First-principles data

Compound & Space group & Case & Method & Remark & Volume [Å³/atom] & experiment \\
\hline
Mg₃CdO₄ & Pmm2 & - & r2SCAN meta-GGA & - & 12.2 & - \\
Sn2Si3 & R3m & - & r2SCAN meta-GGA & - & 25.7 & - \\
Cs3Rb3Au2Br4 & C2/m & - & r2SCAN meta-GGA & - & 45.2 & - \\
Co₃Zn & P-6m2 & - & HSE12 & - & 12.4 & - \\
wurtzite InAs & P6₃mc & -0.8% axial strain in the [0001] direction & HSE06 hybrid DFT & - & 28.3 & unstrained InAs (F-43m): volume 27.79 Å³/atom (diffraction) \\
Sc5C3N & P63mc & - & DFT (PBEsol) & - & 15.2 & - \\
ZrTi₃S₈ & R-3m & - & optB88-vdW & - & 20.2 & - \\
chalcopyrite BeCN2 & I-42d & - & DFT (PBEsol) & - & 6.1 & - \\
double perovskite Sr2AlTaO6 & Fm-3m & - & r2SCAN meta-GGA & - & 11.8 & - \\
Cs₄Au₂SbP & Amm2 & - & PET-OMat-S (machine-learned potential) & - & 40.7 & - \\
In₅Sn & Cmmm & - & r2SCAN meta-GGA & - & 26.5 & - \\
AgCuF₆ & R-3 & - & HSE06 hybrid DFT & - & 12.9 & - \\
alpha-Li₂O & - & - & DFT (PBEsol) & - & 8.0 & volume 8.23 Å³/atom (diffraction) \\
LiTiIrSi & F-43m & - & DFT (PBEsol) & - & 13.0 & - \\
Ge₆SiC & P3m1 & - & DFT (PBEsol) & - & 19.7 & - \\
TaNb₂Cu₆In₃ & Cmmm & - & DFT (PBEsol) & - & 15.3 & - \\
NbCoSi & F-43m & - & PET-OMAD-S (machine-learned potential) & - & 14.4 & - \\
Mg₅ZnSe & P4/mmm & - & HSEsol & - & 21.8 & - \\
Mg₂Pt & I4/mcm & - & SevenNet-l3i5 (machine-learned potential) & - & 19.1 & - \\
Pd₂Pt₂Ge & Pm & - & r2SCAN meta-GGA & - & 15.9 & - \\
α-Bi2O3 & P21/c & +0.8% biaxial strain in the (001) plane & CHGNet 0.3.0+D3(BJ) (machine-learned potential) & doubtful: it relaxed to a cell whose proportions differ from the given one's by over 8% & 16.3 & unstrained Bi2O3 (P21/c): volume 16.47 Å³/atom (diffraction) \\
RhSc₃S₆ & R-3 & - & PET-OMat-S (machine-learned potential) & - & 20.0 & - \\
Pb2Cd2S3Te & Pm & +3% uniaxial strain along [010] & HSE06 hybrid DFT & - & 30.9 & - \\
Ba₂ZrHfO₆ & P4/mmm & - & HSE06 hybrid DFT & - & 14.6 & - \\